Calculated properties

PBE+U predicts that BiMg$_2$VO$_6$ [Pnma, no. 62] has a static dielectric constant κ of 13.1. revPBE gives orthorhombic lanthanum gallium oxide a static dielectric constant κ of 31.4. Experiment gives it a static permittivity of 27 (by microwave measurement, on a polycrystal). PBE0 predicts that perovskite neodymium scandium oxide has a static dielectric constant κ of 23.1. In the lab, NdScO3 (Pnma) shows a static permittivity of 27 (polycrystal, 298 K). BLYP gives strontium tantalum gallium silicate [P321, no. 150] a static dielectric constant κ of 15.0. Experimentally, it has a static permittivity of 11.8 (langasite type, single crystal, along a, 298 K). r2SCAN+rVV10 gives 3C-carborundum a static dielectric constant κ of 9.8. In experiments on SiC (F-43m), the static permittivity is 10 (3C). revPBE gives cubic diamond (carbon) a static dielectric constant κ of 5.9. When it is measured, the static permittivity is 5.7 (diamond, dc). revPBE+D3 gives KI [Fm-3m] a static dielectric constant κ of 5.1. When it is measured, the static permittivity is 5.1 (table mostly at 300 K). PBE0 predicts that malayaite (CaSnSiO$_5$) has a static dielectric constant κ of 16.6. As measured, it has a static permittivity of 11.4 (polycrystal, microwave dielectric measurement). r2SCAN+D3 gives Bi2O2Se [I4/mmm] a static dielectric constant κ of 268.0. Experimentally, it has a static permittivity of 150 (along c). LDA gives Er-211 [Pnma, no. 62] a static dielectric constant κ of 20.6. When it is measured, the static permittivity is 13.5 (ceramic, microwave frequency). B3LYP predicts that terbium orthoferrite [Pnma, no. 62] has a static dielectric constant κ of 31.1. In experiments on it, the static permittivity is 20.5 (orthorhombic perovskite, single crystal, along a, 300 K, infrared reflectivity fit). r2SCAN+rVV10 predicts that indium monoiodide [Cmcm, no. 63] has a static dielectric constant κ of 43.5. As measured, it has a static permittivity of 26 (orthorhombic, 298 K). revPBE+D3 gives X2-Y2SiO5 [C2/c] a static dielectric constant κ of 11.9. In the lab, it shows a static permittivity of 10.39 (monoclinic, single crystal, along b, 296 K, multi-mode whispering gallery microwave resonator). PBE+D3 predicts that trirutile cobalt(II) tantalate (remark: D3 may have made this false) has a static dielectric constant κ of 36.6. Measurements on it find a static permittivity of 29 (microwave dielectric measurement). r²SCAN predicts that NbSbO4 [Pna21] has a static dielectric constant κ of 65.0. HSEsol predicts that LB4 [I4$_1$cd, no. 110] has a static dielectric constant κ of 5.8. When Li2B4O7 (I41cd) is measured, the static permittivity is 8.2 (single crystal, SAW substrate). r2SCAN+rVV10 predicts that B1 sodium bromide has a static dielectric constant κ of 5.6. Measurements on it find a static permittivity of 6.44 (298 K, at 1.6 kHz). PBE+D3 gives NdAlO3 [R-3c] a static dielectric constant κ of 24.5. When it is measured, the static permittivity is 21.9 (powder, dielectric measurement at 5 MHz). RPBE predicts that perovskite rubidium trifluoromanganate [Pm-3m, no. 221] has a static dielectric constant κ of 11.9. When it is measured, the static permittivity is 8 (298 K, approximate, 100 Hz to 10 MHz, bridge method). PBE0 gives α-GeSe [Pnma] a static dielectric constant κ of 17.5. revPBE+D3 gives rock-salt nickelous oxide (remark: D3 may have made this false) a static dielectric constant κ of 25.7. When it is measured, the static permittivity is 11.8 (rocksalt). HSE06+D3 gives BaHo2ZnO5 [Pnma] a static dielectric constant κ of 17.4. Experimentally, it has a static permittivity of 17.2 (ceramic, at 9.8 GHz). PBE predicts that SmPO4 [P21/c] has a static dielectric constant κ of 12.4. When it is measured, the static permittivity is 11.1 (ceramic, at microwave frequency). r2SCAN+rVV10 gives cubic double perovskite barium magnesium tungstate a static dielectric constant κ of 19.5. As measured, it has a static permittivity of 20 (perovskite, ceramic, microwave frequency).